CuNi3O6 (space group R3) by r²SCAN => energy of formation -0.96 eV per atom
SrSnI4 (space group C2/m) by HSE06 => energy of formation -1.22 eV per atom
TlIn3Se4 (space group I422) by r²SCAN+rVV10 => energy of formation -0.61 eV per atom
Mg3OsO6 (space group R-3) by r²SCAN => energy of formation -2.21 eV per atom
ordered Mg0.25Cd0.75Te (space group I-42m) by r²SCAN => energy of formation -0.69 eV per atom
La2SiP (space group C2/m) by r²SCAN => energy of formation -1.20 eV per atom
ScAu (space group Pm-3m) by r²SCAN+rVV10 => energy of formation -0.85 eV per atom [experiment: formation enthalpy -152 kJ/mol]
Mg2HgS3 (space group Fdd2) by r²SCAN => energy of formation -1.16 eV per atom
Ag2CdGeS4 (space group I-4) by r²SCAN => energy of formation -0.44 eV per atom
SrRh2P2 (space group I4/mmm) by r²SCAN => energy of formation -1.05 eV per atom
In3Se4 (space group R-3m) by r²SCAN => energy of formation -0.65 eV per atom
CdZnTe2 (space group R3m) by r²SCAN+rVV10 => energy of formation -0.51 eV per atom
L12 MnNi3 (space group Pm-3m) by r²SCAN => energy of formation -0.20 eV per atom
In4PS8 (space group F-43m) by r²SCAN => energy of formation -0.45 eV per atom
Sc3RhSi3 (space group Pnma) by r²SCAN => energy of formation -1.01 eV per atom
Mg6VO8 (space group Fm-3m) by r²SCAN+U => energy of formation -2.92 eV per atom
Ac3BiO7 (space group Cmcm) by HSE06 => energy of formation -2.70 eV per atom
Sr3Ag2O5 (space group I-4m2) by HSE06 => energy of formation -1.59 eV per atom
MgGeP2 (space group I-42d) by HSE06 => energy of formation -0.39 eV per atom
B2 RuAl by r²SCAN => energy of formation -0.71 eV per atom [experiment: formation enthalpy -124.1 kJ/mol (powder, direct synthesis calorimetry)]
Pr3TiSb5 (space group P63/mcm) by r²SCAN => energy of formation -1.07 eV per atom
Na2CuIn3 (space group Cm) by r²SCAN => energy of formation -0.14 eV per atom
Hf3CdN (space group Cmcm) by r²SCAN => energy of formation -0.85 eV per atom
GeSi2O6 (space group C2/c) by r²SCAN => energy of formation -2.58 eV per atom